Calculations on La3LuO6 (space group Cm) with MACE-MPA-0 (machine-learned potential) (remark: without LO-TO splitting) yield a highest Γ-point phonon frequency of 514 cm⁻¹. With DFT (PBE), we obtain for NaI (space group Fm-3m) (remark: doubtful; without LO-TO splitting) a highest Γ-point phonon frequency of 115 cm⁻¹. Measurements on NaI (Fm-3m) find a highest zone-centre phonon of 115 cm⁻¹ (film, far-infrared transmission). Calculations on AgHgI2 (space group No. 156) with PET-OMAD-S (machine-learned potential) (remark: without LO-TO splitting) yield a highest Γ-point phonon frequency of 114 cm⁻¹. With DFT-LDA, we obtain for Pb2ZrTiO6 (space group P4mm) (remark: without LO-TO splitting) a highest Γ-point phonon frequency of 794 cm⁻¹. Calculations on SrCl2 (space group No. 58) with DFT (PBEsol) (remark: without LO-TO splitting) yield a highest Γ-point phonon frequency of 230 cm⁻¹. With PET-OMat-S (machine-learned potential), we obtain for RuSe2 (space group Pa-3) (remark: without LO-TO splitting) a highest Γ-point phonon frequency of 267 cm⁻¹. With PET-OMat-S (machine-learned potential), we obtain for B3BiAsSb (space group No. 156) (remark: without LO-TO splitting) a highest Γ-point phonon frequency of 659 cm⁻¹. With DFT (PBE), we obtain for LuCuNBr (space group P3m1) (remark: without LO-TO splitting) a highest Γ-point phonon frequency of 588 cm⁻¹.